DFT results

Task: estimate the r²SCAN result for a (110) surface slab of PdNi₃ (about 8 Å thick ({111} on the underlying cubic axes)).
Answer: work function φ 4.85 eV

Q: What does GGA-PBEsol give for NiAs-type SnCu(10-10) surface (14.2 Å film)?
A: The work function φ is 4.36 eV.

Task: estimate the r²SCAN result for CoAl₆(100) surface (C2/m) (4.3 Å film).
Answer: work function φ 4.33 eV

Q: What does GGA-PBE give for the (010) surface of ZrTiSi4 (Amm2) (7.2 Å film)?
A: The work function φ is 4.35 eV.

Q: What does LDA give for PbSnS₂(11-20) surface (R-3m) (6.3 Å film)?
A: The work function φ is 4.12 eV.
Measurements on Sn0.5Pb0.5S (alloy, orthorhombic layered (SnS type), Pnma) find a work function of 4.2 eV (film, (100) face, UPS).

Q: What does BLYP give for ZrTiN₂(110) surface (P4/mmm) (8.8 Å film)?
A: The work function φ is 1.84 eV.

Q: What does r²SCAN give for MnCoSi(010) surface (Pnma) (7.1 Å film)?
A: The work function φ is 4.69 eV.

Q: What does GGA-PBE give for hcp titanium(11-20) surface (8.8 Å film)?
A: The work function φ is 3.21 eV.
As measured, Ti (P63/mmc) has a work function of 4.3 eV (approximate value).

Task: estimate the GGA-PBE result for a P-on-S substitution in a sheet of GeSSe (1 in 12) (remark: doubtful).
Answer: work function φ 5.91 eV

Q: What does r2SCAN+rVV10 give for the (110) surface of Ru2CoNi (Pmmm) (8.4 Å film) (remark: doubtful)?
A: The work function φ is 5.16 eV.

Task: estimate the LDA result for β-iron tetraphosphide(001) surface (8.2 Å film) (remark: doubtful).
Answer: work function φ 5.46 eV

Q: What does HSEsol give for a (11-20) surface slab of Sb (antimony) (about 11 Å thick, with Bi for the outermost Sb) (remark: doubtful: the step to a band edge, which was taken from another method's bands, may not hold here)?
A: The work function φ is 4.27 eV.

Task: estimate the r²SCAN result for alpha-lanthanum dicarbide(110) surface (5.5 Å film).
Answer: work function φ 2.09 eV

Q: What does PBEsol+D3(BJ) give for CaZn₃O₄(010) surface (Amm2) (7.8 Å film) (remark: doubtful: the cell's symmetry or starting geometry may have kept it from a lower structure)?
A: The work function φ is 5.29 eV.

Task: estimate the r²SCAN result for the (001) face of MoO₂ (molybdenum dioxide) (Fd-3m) (6.1 Å film).
Answer: work function φ 5.09 eV
Measurements on MoO2 (P21/c) find a work function of 5.9 eV (photoemission spectroscopy).

Task: estimate the GGA-PBE result for the (100) surface of InBi (P4/nmm) (7.4 Å film).
Answer: work function φ 3.99 eV

Task: estimate the RPBE result for a sheet of LuTe3.
Answer: work function φ 4.59 eV

Q: What does PBE+D3(BJ) give for MgAg₂Al(110) surface (Fm-3m) (9.2 Å film)?
A: The work function φ is 4.30 eV.

Q: What does r²SCAN give for TaCr₂(10-10) surface (P6₃/mmc) (8.4 Å film) (remark: doubtful)?
A: The work function φ is 4.33 eV.

Q: What does optB86b-vdW give for a freestanding sheet of 4Hb-tantalum diselenide (P6₃/mmc) (2 layers) (remark: doubtful)?
A: The work function φ is 5.57 eV.

Task: estimate the GGA-PBEsol result for epsilon-iron(11-20) surface (7.3 Å film) (remark: doubtful).
Answer: work function φ 4.55 eV
When Fe (γ) is measured, the work function is 4.68 eV (polycrystal, high-temperature phase, photoelectric).

Q: What does LDA give for a freestanding sheet of NbSe₂ (niobium diselenide) (P6₃/mmc) (4 layers)?
A: The work function φ is 5.87 eV.
Measurements on NbSe2 (P63/mmc) find a work function of 5.9 eV.

Q: What does r²SCAN give for the (100) surface of NbWSi4 (Cmmm) (4.6 Å film)?
A: The work function φ is 4.29 eV.

Q: What does PW91 give for Rh₂CoNi₂Al₅(100) surface (C2/m) (17.6 Å film)?
A: The work function φ is 4.12 eV.

Task: estimate the GGA-PBEsol result for CoNiCu₂(110) surface (Pmmm) (6.1 Å film).
Answer: work function φ 5.05 eV

Q: What does LDA give for PtNiSi₂(110) surface (P4mm) (9.2 Å film)?
A: The work function φ is 5.08 eV.

Q: What does GGA-PBE give for Fe₂PtNi₉(0001) surface (P-3m1) (12.4 Å film)?
A: The work function φ is 5.06 eV.

Task: estimate the GGA-PBEsol result for TaVN₂(11-20) surface (P-6m2) (4.3 Å film).
Answer: work function φ 3.70 eV

Q: What does r²SCAN give for TiGeSi(100) surface (C2/c) (10.6 Å film)?
A: The work function φ is 4.28 eV.

Q: What does GGA-PBE give for C14 HfOs₂(10-10) surface (13.5 Å film)?
A: The work function φ is 4.11 eV.

Q: What does GGA-PBE give for a Bi-on-Te substitution in a sheet of ZrSeTe (under -2% of biaxial strain in its plane, 14.3% Bi) (remark: doubtful)?
A: The work function φ is 4.91 eV.

Q: What does r²SCAN give for the (0001) surface of Au2InGa2 (P63/mmc) (12.8 Å film) (remark: doubtful)?
A: The work function φ is 4.17 eV.